Computed values

r²SCAN-L gives Sb substituting for Cd in Mg2CdZn2O5 (I-4m2) (1 in 5) a calculated largest gap near E_F of 1.339 eV and a calculated energy separation between the highest filled and lowest empty states of 0.000 eV. DFT-LDA predicts that a neutral Al monovacancy (VAl) in hexagonal Zn7Al (P-6m2) (zinc-rich, 48 atoms/cell) (remark: doubtful: it includes the strain energy of another functional's geometry) has a defect formation energy of 0.7 eV. BEEF-vdW gives hexagonal Sc12Ir2Te3Se (P-6) a formation energy from the elements of -0.8 eV/atom. r²SCAN+SOC gives Pb substituting for Ge (site 4 of 12) in Ge3Si (R3m) (1 in 36) (remark: doubtful: it includes the strain energy of another functional's geometry) an energy of substitution of 1.0 eV. hybrid DFT (HSE06) gives the (110) facet of orthorhombic HfZrCoNi (Amm2) (t_film = 7.6 Å) a calculated E_gap of 0.0 eV. DFT (r2SCAN) predicts that Sr3Mg4La (P4/mmm) has a density of states N(E) averaged over approximately E_F ± 0.4 eV of 0.916 states/eV per atom. DFT (r2SCAN) gives Fe replacing Ge (FeGe) (site 1 of 2) in tetragonal YGe2NbO8 (I-4m2) (sublattice concentration 1/6) (remark: doubtful) a calculated largest gap near E_F of 1.465 eV. DFT (PBEsol) predicts that the (001) facet of orthorhombic YbAu3 (Pmmn) (t_film = 10.4 Å) (remark: doubtful) has a density of states N(E) averaged over approximately E_F ± 0.2 eV of 2.606 states/eV per atom. hybrid DFT (HSE06) predicts that the (100) surface of MnFe7 (I4/mmm) (9.9 Å film) has a density of states N(E) averaged over approximately E_F ± 0.2 eV of 0.377 states/eV per atom, a near-E_F spin polarization of -38.91 % and a largest local magnetic moment (spin contribution) of 3.884 μ_B. r²SCAN+D3(BJ)-ATM predicts that the (100) surface of MgZnO2 (P-4m2) (14.6 Å film) has an ionization potential (IP) of 5.8 eV. B3LYP predicts that orthorhombic LaSc3H4I8 (Imm2) has a calculated E_gap of 3.4 eV. HISS+SOC predicts that the (100) facet of tetragonal Fr2SnI4 (I4/mmm) (t_film = 9.2 Å) has an ionization potential (IP) of 5.1 eV. HISS predicts that the (100) facet of orthorhombic BeCdSe2 (Pna21) (t_film = 10.1 Å) has an electron affinity (EA) of 3.4 eV. B1WC predicts that Pb replacing Sb (PbSb) in tetragonal SrCaSb (I4/mmm) (sublattice concentration 1/10) has a net spin magnetisation per cell of 1 μ_B and a largest local magnetic moment (spin contribution) of 0.027 μ_B. DFT (r2SCAN) gives hexagonal Hf6Sn2Ge (P-62m) a formation energy from the elements of -0.5 eV/atom. hybrid DFT (HSE06) predicts that tetragonal Ba2Au4Ga3Sb (P-4m2) has a density of states N(E) averaged over approximately E_F ± 0.4 eV of 0.415 states/eV per atom. DFT (r2SCAN) predicts that a (001)-oriented slab of Ta4Au (roughly 11 Å in thickness, a {110} face of the cubic parent, outermost tantalum substituted with vanadium) has a work function φ of 4.4 eV. optB88-vdW predicts that Bi replacing La (BiLa) in a sheet of LaFI2 (sublattice concentration 1/9) has an ionization potential (IP) of 6.5 eV. revTPSS gives Pt replacing Ir (PtIr) in B2 IrAl (sublattice concentration 1/16) a density of states N(E) averaged over approximately E_F ± 0.4 eV of 0.417 states/eV per atom. hybrid DFT (HSE06) predicts that the (110) surface of LiTiSi2O6 (C2/c) (12.6 Å film) has a calculated E_gap of 2.7 eV. Measurements on YSe (Fm-3m) find a band gap of 0 eV (a metal, no gap). DFT-LDA gives rock-salt YSe (Fm-3m) a calculated E_gap of 0.0 eV. HSE12 predicts that neutral antisite vanadium on the Cr sublattice (next to 8 Cr) in cubic V3Cr5 (Im-3m) (32-atom supercell) has a density of states N(E) averaged over approximately E_F ± 0.4 eV of 0.577 states/eV per atom. In the lab, BiInS3 (Pnma) shows a band gap of 1.3 eV (film, 500 nm, optical absorption). hybrid DFT (HSE06) predicts that Cd replacing Bi (CdBi) in orthorhombic BiInS3 (Pnma) (sublattice concentration 1/8) has a calculated largest gap near E_F of 2.349 eV and a calculated energy separation between the highest filled and lowest empty states of 0.000 eV. DFT (PBEsol) gives the (001) facet of cubic EuPtGe (P213) (t_film = 12.9 Å) a work function φ of 3.7 eV. hybrid DFT (HSE06) gives a neutral Ni-on-Pt antisite in V6PtNi (Pm-3) (32-atom cell, from the pure elements) (remark: doubtful: it includes the strain energy of another functional's geometry) a defect formation energy of 1.7 eV. PET-OMat-S (machine-learned potential) predicts that the (010) facet of monoclinic Ti5CrN6 (C2/m) (t_film = 4.4 Å) (remark: not the ground state) has a surface energy per unit area of 2.7 J/m^2. Experiment gives Sr4Ti3O10 (I4/mmm) a = 3.9, c = 28.1 Å (Ruddlesden-Popper). DFT (r2SCAN) predicts that tetragonal Sr4Ti3O10 (I4/mmm) has a lattice parameter a of 3.905 angstrom and a c of 28.14 angstrom. HISS gives the (100) facet of tetragonal VRh2Ga (I4/mmm) (t_film = 7.8 Å) (remark: doubtful) a work function φ of 4.4 eV. MS1 gives the (10-10) facet of hexagonal RuAl6Si2 (P-62m) (t_film = 17.5 Å) a work function φ of 3.8 eV. DFT (PBEsol) predicts that a neutral P monovacancy (VP) in monoclinic BaPtP2 (P2/m) (32-atom supercell) has a density of states N(E) averaged over approximately E_F ± 0.4 eV of 0.203 states/eV per atom. DFT (r2SCAN) gives triclinic Ru2Cu3Al10 (P-1) a lattice parameter a of 4.073 angstrom, a b-axis lattice constant of 6.970 angstrom and a c of 9.130 angstrom. HSE06+D3 gives monoclinic In2Ga4Te3S3 (Cm) a calculated E_gap of 2.0 eV.